compound; space group; case; lab value; method; remark; result
SnTl2GeP4; #42; -; -; LAK; doubtful: it includes the strain energy of another functional's geometry; E_f 0.22 eV/atom
SrGe2Sb2; #166; -; -; r2SCAN; -; E_f -0.32 eV/atom
2H-tungsten ditelluride; -; -0.75% uniaxial strain along [11-20]; WTe2 (6-layer polytype, Pmn21): band gap = 0.03 eV (film, doped, 2 layers, 10 K, ARPES); HSE06; -; theoretical band gap Eg 1.25 eV
OsSn2; #140; -; -; PET-MAD-S 1.6 (machine-learned potential); -; volume per atom 19.6 Å^3/atom
C5H6N2O5; P-1; at 1 GPa; -; LDA; -; electron effective mass m* 4.10 mₑ
Y3Au2Mg3; P-62m; -; -; PET-OMat-S (machine-learned potential); -; "G_VRH 18.80 GPa; modulus of elasticity (Hill average) 50.90 GPa; single-crystal elastic constant C11 76.96 GPa; single-crystal elastic constant C12 49.03 GPa; single-crystal elastic constant C13 47.11 GPa; single-crystal elastic constant C33 80.89 GPa"
MoPtCo; #65; -; -; HISS+SOC; -; DOS near EF (about ±0.2 eV) 0.530 states/eV per atom
YRh2Al2; #139; on the lattice of YCo2Al2; -; PBEsol; -; compression modulus 211 GPa
phi-AgIn2; #140; +0.75% uniaxial strain along [001]; -; HSE06; doubtful: the k-mesh, or the interpolation on it, may be too coarse; "strain-induced change in total energy 0.248 meV per atom; uniaxial stress σ (positive in tension) 0.290 GPa"
C7H8N4Te; #4; -2% biaxial strain in the (010) plane; -; rVV10; -; volume per atom 10.8 Å^3/atom
HfAu8; #139; -; -; HSE06; -; DOS near EF (about ±0.2 eV) 0.362 states/eV per atom
BaCrS2; #129; -; -; HSE06; -; net magnetization 1.00 μB per atom